Simulation summary

Mg2Zn3Te5 (space group R3m) by DFT (PBEsol) => volume per atom 30 Å3/atom
ScAuAg (space group I4mm) by BEEF-vdW => volume per atom 19 Å3/atom
HgGaCl4 (space group P-1) by DFT-LDA => volume per atom 25 Å3/atom
Na2TeO4 (space group I4/mmm) by r2SCAN+D3(BJ) => volume per atom 13 Å3/atom [experiment: Na2TeO4 (Pbcn): volume = 13.22 Å³/atom (diffraction)]
α-GeSe (space group Pnma), -1.5% biaxial strain in the (001) plane by vdW-DF-cx => volume per atom 23 Å3/atom [experiment: unstrained GeSe (Pnma): volume = 22.57 Å³/atom (diffraction)]
CaLaZn (space group I4mm) by DFT (r2SCAN) => volume per atom 31 Å3/atom
Mg3RuGa3Ge2 (space group P-62m) by r2SCAN+SOC => volume per atom 17 Å3/atom
RbAu3Se2 (space group P-3m1) by PBEsol+D3(BJ) (remark: doubtful: it relaxed to a cell whose proportions differ from the given one's by over 8%) => volume per atom 25 Å3/atom [experiment: volume = 28.17 Å³/atom (diffraction)]
SrAuSi (space group P-6m2) by hybrid DFT (HSE06) => volume per atom 25 Å3/atom
MgHgTe2 (space group P-4m2) by DFT (r2SCAN) => volume per atom 35 Å3/atom
PdCd (space group P4/mmm) by HSE03+SOC => volume per atom 17 Å3/atom [experiment: volume = 16.64 Å³/atom (diffraction)]
rocksalt InTe, biaxial ε∥ = -2.4%, (111) plane by hybrid DFT (HSE06) (remark: doubtful: the k-mesh, or the interpolation on it, may be too coarse) => volume per atom 30 Å3/atom [experiment: unstrained InTe (Fm-3m): volume = 29.22 Å³/atom (diffraction)]
Ag3Zn (space group I4/mmm) by DFT (r2SCAN) => volume per atom 16 Å3/atom
Ir6Cd3Al2Ga (space group Cmmm) by PET-OMat-S (machine-learned potential) => volume per atom 15 Å3/atom
MnP-type WP (space group Pnma) by PET-MAD-S 1.6 (machine-learned potential) => volume per atom 15 Å3/atom [experiment: volume = 14.39 Å³/atom (diffraction)]
Ta10AgAu (space group C2/m) by DFT (PBEsol) => volume per atom 17 Å3/atom
Al3SeS (space group P2/m) by DFT-LDA => volume per atom 19 Å3/atom
Mg2Ge3 (space group Pnnm) by TPSS => volume per atom 21 Å3/atom
Be2Cd3S3Te2 (space group R3m) by hybrid DFT (HSE06) => volume per atom 24 Å3/atom
AlB2-type TaB2 (space group P6/mmm) by PET-MAD-S 1.6 (machine-learned potential) => volume per atom 9 Å3/atom [experiment: volume = 8.90 Å³/atom (diffraction)]
Cd2Sb2O7 (space group C2/m) by Hartree-Fock => volume per atom 16 Å3/atom
Sc2S (space group P4/nmm) by SG4 => volume per atom 20 Å3/atom
Ruddlesden-Popper Ba2ZrO4 (space group I4/mmm), uniaxially strained by +1% along [100] by rigid-ion Morse (force field) => volume per atom 17 Å3/atom [experiment: unstrained Ba2ZrO4 (I4/mmm): volume = 17.16 Å³/atom (diffraction)]
InGaZnO4 (space group R3m) by DFT-LDA => volume per atom 11 Å3/atom